DFT results

Sr3Bi2O8 (R-3m) was studied in DFT (LDA), where its volume equals 16.1 A^3/atom.
Within optB86b-vdW, Li3AsO4 (I-42m) is found to have a volume of 10.6 A^3/atom.
Y2CuSn (P4/mmm) was studied in hybrid DFT (HSE06), where its volume equals 24.3 A^3/atom.
Within r2SCAN+D3(BJ)-ATM, CdCN2 (R-3m) (-0.5% (0001) biaxial strain) is found to have a volume of 13.0 A^3/atom. As measured, unstrained CdCN2 (R-3m) has a volume of 13.10 Å³/atom (diffraction).
Within DFT (PBEsol), Sr2CuAuO4 (P4/mmm) is found to have a volume of 14.9 A^3/atom.
Within MS1, Cd4PbS5 (I4/mmm) is found to have a volume of 21.9 A^3/atom.
MnAl (Pm-3m) (+2% biaxial strain in the (111) plane) was studied in SevenNet-l3i5 (machine-learned potential), where its volume equals 13.2 A^3/atom.
Al3NP2 (P6_3mc) (at a pressure of 5 GPa) was studied in DFT (r2SCAN), where its volume equals 16.1 A^3/atom.
Within DFT (PBEsol), Hg3ZnSTe3 (Amm2) is found to have a volume of 30.4 A^3/atom.
Within DFT (r2SCAN), CrB-type WB (uniaxial strain ∥ [001]: +0.5%) is found to have a volume of 10.4 A^3/atom. As measured, unstrained WB (I41/amd) has a volume of 10.27 Å³/atom (diffraction).
Within GFN1-xTB (tight binding), hexagonal-diamond Ge (P63/mmc) (started as lonsdaleite) is found to have a volume of 24.3 A^3/atom. In the lab, Ge (Fd-3m) shows a volume of 22.63 Å³/atom (diffraction).
Ge7C (Amm2) (+1.6% (001) biaxial strain) was studied in DFT (PBEsol), where its volume equals 20.2 A^3/atom.
Within PET-MAD-S 1.6 (machine-learned potential), GaAlN2 (P4/mmm) (+1% biaxial strain in the (100) plane) is found to have a volume of 9.0 A^3/atom.
Within MS-PBEl, Ti2PtRe (P4/mmm) is found to have a volume of 15.1 A^3/atom.
Ir2NiPt2 (R-3m) was studied in PET-OMat-S (machine-learned potential), where its volume equals 14.3 A^3/atom.
PdNiIn2 (Fm-3m) was studied in DFT (PBEsol), where its volume equals 16.1 A^3/atom.